Pb2HfSnO6 (No. 25) was studied in r2SCAN meta-GGA, where its calculated E_g (direct) equals 3.289 eV.
MnPtCu (P3m1) was studied in DFT (PBE) (remark: not the ground state), where its calculated band gap equals 0.00 eV.
ordered Ge0.0625Si0.9375 (No. 38) was studied in DFT (PBEsol), where its harmonic average of the effective mass of holes over crystal directions equals 0.210 m_0.
Within PET-OMat-S (machine-learned potential), La2O2Se (P-3m1) (-1% uniaxial strain along [0001]) is found to have a mean atomic volume of 20.8 A^3/atom. In the lab, unstrained La2O2Se (P-3m1) shows a volume of 20.44 Å³/atom (diffraction).